DFT results

Formula	Space group	Theory	Result	experiment
TaSiGe2	P3m1	GGA-PBE	mass density 6.318 g cm⁻³; average nearest-neighbour interatomic distance 2.458 Å; lattice constant a 3.885 Å; c lattice constant 21.37 Å; mean distance d_avg of the 4 nearest atoms from the Ta site 2.564 Å	-
TaAl5	P6322	r²SCAN	mass density 5.495 g cm⁻³; average nearest-neighbour interatomic distance 2.780 Å; lattice constant a 4.963 Å; c lattice constant 8.948 Å; mean distance d_avg of the 12 nearest atoms from the Ta site 2.822 Å	-
CaBiS2F	P4/nmm	PBE+D3(BJ)	mass density 5.222 g cm⁻³; average nearest-neighbour interatomic distance 2.510 Å; lattice constant a 3.923 Å; c lattice constant 13.73 Å; mean distance d_avg of the 4 nearest atoms from the Ca site 2.366 Å	-
SrAu5	P6/mmm	GGA-PBEsol	mass density 14.37 g cm⁻³; average nearest-neighbour interatomic distance 2.870 Å; lattice constant a 5.596 Å; c lattice constant 4.569 Å; mean distance between the Au site and its first-shell neighbors 2.798 Å	a = 5.627, c = 4.616 Å (diffraction)
SrCaHfSnO6	I-4	GGA-PBEsol	mass density 6.663 g cm⁻³; average nearest-neighbour interatomic distance 2.145 Å; lattice constant a 5.636 Å; c lattice constant 8.174 Å; mean distance d_avg of the 6 nearest atoms from the Sn site 2.055 Å	-
AgPO3	Fd-3m	GGA-PBE	mass density 6.191 g cm⁻³; average nearest-neighbour interatomic distance 1.876 Å; lattice constant a 9.290 Å; mean distance d_avg of the 6 nearest atoms from the P site 1.752 Å	-
CsSb	F-43m	r²SCAN	mass density 2.521 g cm⁻³; average nearest-neighbour interatomic distance 3.791 Å; lattice constant a 8.755 Å; min. NN distance for Cs 3.791 Å	CsSb (P212121): density 4.58 g/cm³ (X-ray)
W8CoCuSi2	P422	GGA-PBEsol	mass density 16.12 g cm⁻³; average nearest-neighbour interatomic distance 2.492 Å; lattice constant a 5.900 Å; c lattice constant 4.880 Å; mean distance d_avg of the 10 nearest atoms from the Cu site 2.513 Å	-